K2WAgBr6 (No. 225), under 4 GPa pressure by PET-MAD-S 1.6 (machine-learned potential) -> mean atomic volume 27.9 Å3/atom
CoFe (No. 187) by EAM (force field) -> bulk modulus K 156 GPa [measured: CoFe (Pm-3m): bulk modulus 188 GPa (300 K)]
alumina (Al2O3) (No. 160) by DFT-HSE06 -> theoretical energy band gap 6.04 eV [measured: Al2O3 (hR10, R-3c): band gap 8.7 eV (ceramic, >99% purity)]
Ti2CN (No. 166), uniaxially strained by -1.2% along [1-100] by GFN1-xTB (tight binding) -> mean atomic volume 9.5 Å3/atom
corundum-type Mg4Ta2O9 (P-3c1), -2.4% biaxial strain in the (11-20) plane by HSE06@PBE -> theoretical Eg (direct) 5.964 eV
KGe3P3 (No. 26), under biaxial strain of +2.4% in the (001) plane by DFT (LDA) -> a-axis lattice constant 3.700 angstrom, b 9.129 angstrom, unit-cell edge length c 10.17 angstrom, mass per unit volume 3.382 g/cc, mean nearest-neighbour (NN) spacing 2.467 angstrom, d_min(Ge–first shell) 2.306 angstrom
LuCo2SnGe (I4mm) by PET-OMat-S (machine-learned potential) -> mean atomic volume 17.3 Å3/atom
MgTi11Si8 (No. 83), (001) biaxial strain, ε∥ = +1.6%, ε⊥ = 0 by PET-MAD-S 1.6 (machine-learned potential) -> strain energy 7.564 meV atom⁻¹, mean biaxial stress (tension positive) 4.795 GPa
PdIrSi2 (No. 11) by DFT (LDA) -> average DOS within approximately ±0.2 eV of the Fermi level 0.245 states/eV per atom
ScGa4Al3N8 (No. 6) by DFT-PBEsol -> harmonic average of the effective mass of holes over crystal directions 0.736 mₑ
SrCaRu2O6 (I-42m), at 4 GPa by DFT (LDA) -> magnetic moment per atom 0.19 μB per atom
NbWS4 (No. 8) by PBE+D3(BJ) -> a-axis lattice constant 11.91 angstrom, b 3.229 angstrom, unit-cell edge length c 5.608 angstrom, mass per unit volume 6.316 g/cc, mean nearest-neighbour (NN) spacing 2.417 angstrom, β (conventional cell) 99.15 deg